Computed values

Measurements on C10H6Se2 (P-1) find a volume of 12.25 Å³/atom (298 K, diffraction). rVV10 gives C10H6Se2 (space group P-1) (remark: doubtful: the cell isn't fully relaxed) a volume of 11.6 Å³/atom.
optPBE-vdW predicts that Al6MoTi (space group Cmme, orthorhombic) (at 8 GPa) has a volume of 14.6 Å³/atom.
When unstrained CCuNS (Pbca) is measured, the volume is 16.53 Å³/atom (diffraction). MACE-MPA-0 (machine-learned potential) gives β-CCuNS (space group R3m, rhombohedral) (+1.6% uniaxial strain along [11-20]) a volume of 18.0 Å³/atom.
HSE06+D3 gives S4ScTa (space group P2/m, monoclinic) a volume of 21.6 Å³/atom.